Computed values

## trigonal ScGaAlN3 (space group P3m1), Si_{Ga} center (site 2 of 2), 1 in 6
DFT (PBE) results
lattice parameter along the a axis: 3.259 Å
c: 15.92 Å
average distance from the dopant site to its 4 nearest neighbors: 1.802 Å
atomic volume change ΔΩ/Ω0: -1.019 %

## trigonal Ga6P2As3Sb (space group P3m1)
DFT (PBEsol) results
lattice parameter along the a axis: 3.988 Å
c: 19.80 Å

## Ru4GeSi3 (space group R3), Co substituting for Ru (next to 1 Ge, 6 Ru and 6 Si), 1 in 16
DFT (PBE) results
lattice parameter along the a axis: 6.700 Å
c: 8.325 Å
average distance from the dopant site to its 13 nearest neighbors: 2.690 Å
atomic volume change ΔΩ/Ω0: -0.847 %

## Cu2Al3 (space group P-3m1)
r2SCAN meta-GGA results
lattice parameter along the a axis: 4.100 Å
c: 4.990 Å
experiment: a = 4.106, c = 5.094 Å (powder)